1. MgIrRuFeC (Pmmm): r2SCAN meta-GGA (remark: not the ground state) longitudinal sound speed in the polycrystalline material 5.705 km/s, polycrystalline transverse sound velocity 2.949 km/s, θD from the mean sound velocity 419.9 K
2. antiperovskite Sr3SnO (Pm-3m): WC longitudinal sound speed in the polycrystalline material 4.507 km/s, polycrystalline transverse sound velocity 2.797 km/s, θD from the mean sound velocity 308.5 K
3. Hg3PbTe4 (#215): DFT (PBEsol) longitudinal sound speed in the polycrystalline material 2.408 km/s, polycrystalline transverse sound velocity 0.750 km/s, θD from the mean sound velocity 75.98 K, directionally averaged hole effective mass (harmonic mean) 0.930 m_e
4. Ge4MgSr4Zn3 (#15): DFT (PBEsol) longitudinal sound speed in the polycrystalline material 4.387 km/s, polycrystalline transverse sound velocity 2.700 km/s, θD from the mean sound velocity 305.9 K
5. Br6CrCs2In (#225): PET-OMat-S (machine-learned potential) (remark: not the ground state) longitudinal sound speed in the polycrystalline material 2.507 km/s, polycrystalline transverse sound velocity 1.366 km/s, θD from the mean sound velocity 136.6 K
6. CoInRe (#107): DFT (PBEsol) longitudinal sound speed in the polycrystalline material 4.630 km/s, polycrystalline transverse sound velocity 2.274 km/s, θD from the mean sound velocity 310.8 K
7. Ru7Cu (Fm-3m): MACE-MPA-0 (machine-learned potential) longitudinal sound speed in the polycrystalline material 6.488 km/s, polycrystalline transverse sound velocity 3.610 km/s, θD from the mean sound velocity 499.5 K
8. Fe7Mn (#229): PET-OMat-S (machine-learned potential) longitudinal sound speed in the polycrystalline material 5.549 km/s, polycrystalline transverse sound velocity 3.179 km/s, θD from the mean sound velocity 468.4 K
9. double perovskite Ba2ILiO6: SevenNet-l3i5 (machine-learned potential) longitudinal sound speed in the polycrystalline material 4.827 km/s, polycrystalline transverse sound velocity 2.642 km/s, θD from the mean sound velocity 361.3 K
10. Hf4O (#221): MACE-MPA-0 (machine-learned potential) longitudinal sound speed in the polycrystalline material 3.985 km/s, polycrystalline transverse sound velocity 2.009 km/s, θD from the mean sound velocity 256.1 K
11. Cu2GaTe4Zn (#40): DFT (PBEsol) longitudinal sound speed in the polycrystalline material 3.714 km/s, polycrystalline transverse sound velocity 1.837 km/s, θD from the mean sound velocity 206.4 K
12. NiPt2Rh3 (#12): DFT (PBEsol) longitudinal sound speed in the polycrystalline material 5.374 km/s, polycrystalline transverse sound velocity 2.872 km/s, θD from the mean sound velocity 400.2 K
13. RuY (#194): DFT (PBEsol) longitudinal sound speed in the polycrystalline material 4.791 km/s, polycrystalline transverse sound velocity 2.397 km/s, θD from the mean sound velocity 284.3 K
14. FeGaMn (#62): r2SCAN meta-GGA longitudinal sound speed in the polycrystalline material 5.384 km/s, polycrystalline transverse sound velocity 3.055 km/s, θD from the mean sound velocity 427.9 K
15. F6TlU (#148): DFT (PBEsol) (remark: doubtful) longitudinal sound speed in the polycrystalline material 1.836 km/s, polycrystalline transverse sound velocity 1.004 km/s, θD from the mean sound velocity 127.9 K
16. Sr2SnIrO6 (C2/m): r2SCAN meta-GGA longitudinal sound speed in the polycrystalline material 5.654 km/s, polycrystalline transverse sound velocity 2.617 km/s, θD from the mean sound velocity 375.0 K
17. Sr2NbIrO6 (Fm-3m): SevenNet-l3i5 (machine-learned potential) longitudinal sound speed in the polycrystalline material 6.100 km/s, polycrystalline transverse sound velocity 2.951 km/s, θD from the mean sound velocity 418.7 K
18. NbNi5 (F-43m): MACE-MPA-0 (machine-learned potential) longitudinal sound speed in the polycrystalline material 6.506 km/s, polycrystalline transverse sound velocity 3.454 km/s, θD from the mean sound velocity 500.8 K
19. Be4FeGe (F-43m), on the lattice of Be4FeSi: BEEF-vdW longitudinal sound speed in the polycrystalline material 8.008 km/s, polycrystalline transverse sound velocity 4.602 km/s, θD from the mean sound velocity 749.8 K
20. La2BiTe (Cmme): DFT (PBEsol) longitudinal sound speed in the polycrystalline material 3.553 km/s, polycrystalline transverse sound velocity 1.940 km/s, θD from the mean sound velocity 198.9 K
21. NbN (Fm-3m), on the lattice of HfN: MACE-MPA-0 (machine-learned potential) longitudinal sound speed in the polycrystalline material 6.284 km/s, polycrystalline transverse sound velocity 2.675 km/s, θD from the mean sound velocity 397.2 K; vs observed: unstrained NbN (Fm-3m): Debye temperature 363 K (calorimetric, heat capacity); unstrained NbN (hexagonal epsilon-NbN, P63/mmc): longitudinal speed of sound 8.77 km/s (ceramic, 300 K, ultrasonic interferometry), transverse speed of sound 4.91 km/s (ceramic, 300 K, ultrasonic interferometry)
22. cubic perovskite F3NiTl: MACE-MPA-0 (machine-learned potential) (remark: not the ground state) longitudinal sound speed in the polycrystalline material 3.941 km/s, polycrystalline transverse sound velocity 2.100 km/s, θD from the mean sound velocity 288.2 K
23. AlCu5Mn (#123): r2SCAN meta-GGA (remark: not the ground state) longitudinal sound speed in the polycrystalline material 4.711 km/s, polycrystalline transverse sound velocity 2.016 km/s, θD from the mean sound velocity 285.1 K
24. HfZrTi2As2 (Cmmm): DFT (PBEsol) longitudinal sound speed in the polycrystalline material 5.502 km/s, polycrystalline transverse sound velocity 3.023 km/s, θD from the mean sound velocity 390.0 K